- tetragonal Sr₂SbNbO₆ (#123): DFT-LDA (remark: doubtful) density of states within about 0.2 eV of the Fermi level 0.215 states/eV per atom
- trigonal ordered CuCl₀.₅I₀.₅ (#156): PBE+D3(BJ) calculated band gap 0.6 eV
- monoclinic W₂MoS₃Se₃ (#8): GFN1-xTB (tight binding) volume 18 Å³ per atom
- monoclinic NiP₂: HSEsol calculated smallest direct gap 1.307 eV [experiment: optical gap 0.73 eV (300 K, direct)]
- orthorhombic Sc₃TaO₇ (#20), -2% biaxial strain in the (001) plane: MACE-MPA-0 (machine-learned potential) volume 12 Å³ per atom
- trigonal ordered Sn₀.₅Si₀.₅S₂ (#156): HSE calculated smallest direct gap 2.213 eV
- BaSrTa2O6 (Amm2), on the lattice of BaSrRu2O6: r²SCAN (remark: doubtful) density of states at the Fermi level 0.297 states/eV per atom
- monoclinic HfMoTe₄ (#6): rVV10 mean distance from the Hf site to its 8 nearest neighbours 3.107 Å
- monoclinic Ru₂PtNi (#10), at 3 GPa: optB88-vdW density of states within about 0.2 eV of the Fermi level 1.551 states/eV per atom, mean Fermi velocity 3.047 10⁵ m/s
- Ba2ZrTiO6 (P4/mmm), +2% uniaxial strain along [001]: r²SCAN energy relative to the unstrained cell 4.052 meV/atom, uniaxial stress, positive in tension 4.897 GPa
- tetragonal SrPd₂AsBi (#107): PET-MAD-S 1.6 (machine-learned potential) (remark: without LO-TO splitting) top optical phonon 184 cm⁻¹
- monoclinic Na₂CuF₄ (#14), -1.5% biaxial strain in the (100) plane: PET-OMat-S (machine-learned potential) volume 13 Å³ per atom [experiment: unstrained Na2CuF4 (P21/c): volume 12.26 Å³/atom (diffraction)]
- tetragonal ordered Rb₀.₅K₀.₅NbO₃ (#123), -1.6% uniaxial strain along [001]: GGA-PBEsol mean electron mass 0.38 electron masses
- Ga6AlAs6Sb (Cm): GGA-PBEsol lattice constant a 13.48 Å, lattice constant b 4.071 Å, lattice constant c 12.20 Å, density 5.067 g/cm³, mean distance to the nearest neighbour 2.473 Å, β of the conventional cell 95.75 °
- hexagonal MoSSe (#187), -1.5% uniaxial strain along [11-20]: HSEsol calculated band gap 1.2 eV [experiment: MoSSe (Janus 1H monolayer, P3m1): optical gap 1.75 eV (monolayer, 77 K, photoluminescence)]
- tetragonal ScCu₂ (#139), at 10 GPa: GGA-PBEsol volume 14 Å³ per atom
- trigonal ordered HfSe₀.₅Te₁.₅ (#156), on the lattice of Mo2SeTe3: r²SCAN density of states within about 0.2 eV of the Fermi level 0.682 states/eV per atom
- SnPbZrNbO6 (Imm2), +3% uniaxial strain along [100]: SevenNet-l3i5 (machine-learned potential) energy relative to the unstrained cell 4.736 meV/atom, uniaxial stress, positive in tension 3.518 GPa
- tetragonal PrBi₂O₄Cl (#123): r²SCAN (remark: doubtful: it includes the strain energy of another functional's geometry) energy of formation -2.2 eV per atom
- cubic RbPbBr₃ (#221), on the lattice of RbCdBr3: r²SCAN mean electron mass 0.12 electron masses
- tetragonal NbMoRu₆ (#123), +2% biaxial strain in the (001) plane: PET-OMat-S (machine-learned potential) energy relative to the unstrained cell 11.86 meV/atom, mean in-plane stress, positive in tension 6.467 GPa
- In4GaNAs4 (I4mm): DFT-LDA volume 20 Å³ per atom
- tetragonal CsInCl₄ (#137), at 4 GPa: GGA-PBEsol change in volume -20.75 %
- rhombohedral ReSTe (#160), at 2 GPa: rSCAN density of states within about 0.2 eV of the Fermi level 0.694 states/eV per atom, mean Fermi velocity 3.485 10⁵ m/s
- Co4GeSi3 (R3): r²SCAN (remark: doubtful: it includes the strain energy of another functional's geometry) energy of formation -0.4 eV per atom
- rhombohedral Mg₆ZnS₇ (#166), -2.25% biaxial strain in the (0001) plane: HSE calculated band gap 2.9 eV
- GeSiC2 (P3m1), +2% biaxial strain in the (0001) plane, other dimensions held: GGA-PBEsol calculated smallest direct gap 2.936 eV
- monoclinic Ta₃VN₄O₄ (#8): rSCAN (remark: doubtful) mean electron mass 1.93 electron masses
- monoclinic TaSbO₅ (#6): HSE06+D3(BJ) calculated smallest direct gap 3.711 eV
- rhombohedral KIO₃ (#160), started as R3: HSE06@PBE calculated smallest direct gap 3.494 eV [experiment: KIO3 (P1): optical gap 4.02 eV (single crystal, 298 K, optical absorption edge)]
- trigonal ordered W₀.₅Mo₀.₅N (#164), +3% biaxial strain in the (0001) plane, other dimensions held: r²SCAN density of states within about 0.2 eV of the Fermi level 0.460 states/eV per atom, mean Fermi velocity 6.952 10⁵ m/s
- trigonal HgZn₂SeTe₂ (#156), +4.5% biaxial strain in the (10-10) plane, other dimensions held: r2SCANh calculated smallest direct gap 0.658 eV